* NaPbF3 (R3c): HSE06 calculated lowest direct bandgap 5.78 eV
* Ni$_7$Cu$_2$Al$_5$ (R-3m, #166): PBE bulk modulus K 162 GPa
* Ca$_3$Ga$_2$N$_4$ (C2/c, #15): r2SCAN magnetization M 0.00 Bohr magnetons per atom
* Ag2MnPdF6 (P21/c): r2SCAN+U largest site-resolved magnetic moment 4.15 μB, J$_s$ 0.26 T, E(lowest non-FM order) − E(FM) 38 meV per magnetic atom
* RuRhZnSb (P4/nmm, #129): r2SCAN atomic volume 14.9 Å³ per atom
* VSiO$_4$ (I4$_1$md, #109): r2SCAN+U (remark: the magnetic order is undecided) magnetization M 0.17 Bohr magnetons per atom
* NaCuO2 (C2/m): r2SCAN+rVV10 D$_{calc}$ 4.43 g/cm3, cohesion energy 3.93 eV per atom
* Cr2F5 (C2/c): PBE atomic volume 13.7 Å³ per atom [measured: volume 12.87 Å³/atom (diffraction)]
* CoAsS (cobalt arsenic sulfide) (Pmn2$_1$, #31): HSE06 calculated lowest direct bandgap 1.77 eV
* KPt$_2$ScO$_6$ (Cmcm, #63): r2SCAN atomic volume 16.0 Å³ per atom
* Sr$_2$LuGaO$_5$ (Ima2, #46): PBEsol D$_{calc}$ 6.23 g/cm3
* Cs$_2$U$_2$O$_7$ (caesium diuranate) (C2/m, #12): r2SCAN atomic volume 19.9 Å³ per atom
* Fr$_2$IBr$_5$ (R-3m, #166): r2SCAN+rVV10 D$_{calc}$ 5.25 g/cm3, decomposition energy ΔE$_d$ (compound minus competing phases) -3 meV/atom
* Ba$_3$Ni$_2$O$_4$(PO$_4$)$_2$ (C2/m, #12): PBE0 largest site-resolved magnetic moment 0.81 μB, J$_s$ 0.04 T
* Li$_4$MgF$_6$ (C2, #5): r2SCAN D$_{calc}$ 2.77 g/cm3, decomposition energy ΔE$_d$ (compound minus competing phases) 29 meV/atom, cohesion energy 4.53 eV per atom
* Y2Br3 (C2/m): HSE06 E$_g$^HSE06 1.17 eV
* GaSe (P-6m2): an optimally tuned hybrid (PBE-based) optimally tuned short-range exact-exchange fraction 31.2 %, Wannier spread Ω of the orbital used for tuning 2.69 Å²
* ReSeBr$_3$ (C2/m, #12): r2SCAN+rVV10 atomic volume 25.5 Å³ per atom
* YFeSnH (P4/nmm): r2SCAN (remark: the magnetic order is undecided) magnetization M 0.71 Bohr magnetons per atom
* PtBS$_3$ (R-3, #148): r2SCAN formation energy from the elements -0.44 eV per atom
* K$_3$Na$_2$Mn$_5$O$_{10}$ (C2/m, #12): r2SCAN+U+rVV10 formation energy from the elements -1.99 eV per atom
* Be$_3$CH$_2$ (P-62m, #189): r2SCAN atomic volume 7.1 Å³ per atom
* Ca$_2$Y$_2$S$_5$ (Cmcm, #63): r2SCAN+rVV10 calculated bandgap energy 1.96 eV
* MnSb$_2$Se$_4$ (C2/m, #12): r2SCAN+rVV10 largest site-resolved magnetic moment 4.36 μB, J$_s$ 0.00 T, E(lowest non-FM order) − E(FM) -13 meV per magnetic atom
* GaO(OH) (gallium oxide hydroxide) (Cm, #8): r2SCAN D$_{calc}$ 5.31 g/cm3, decomposition energy ΔE$_d$ (compound minus competing phases) 18 meV/atom, cohesion energy 4.42 eV per atom [measured: GaO(OH) (orthorhombic, Pnma): density 5.2 g/cm³]
* Ag$_4$U$_3$O$_{10}$ (Cmmm, #65): r2SCAN+U atomic volume 16.4 Å³ per atom
* MnCrF$_6$ (C2/c, #15): r2SCAN+U (remark: the magnetic order is undecided) magnetization M 0.00 Bohr magnetons per atom
* Nb$_2$Mo$_2$Fe$_3$ (P6/mmm, #191): PBE formation energy from the elements -0.10 eV per atom
* GdWO$_3$N (Cc, #9): r2SCAN+rVV10 largest site-resolved magnetic moment 6.89 μB, J$_s$ 0.00 T, E(lowest non-FM order) − E(FM) -1 meV per magnetic atom
* Y2Hf4O5N4 (C2/m): r2SCAN+rVV10 magnetization M 0.00 Bohr magnetons per atom
* CaBr$_2$ (calcium dibromide) (P-3m1, #164): PBE formation energy from the elements -2.07 eV per atom [measured: CaBr2 (Pnnm): formation enthalpy -682.8 kJ/mol]
* ZrNi2P2 (I4/mmm): PBE formation energy from the elements -0.87 eV per atom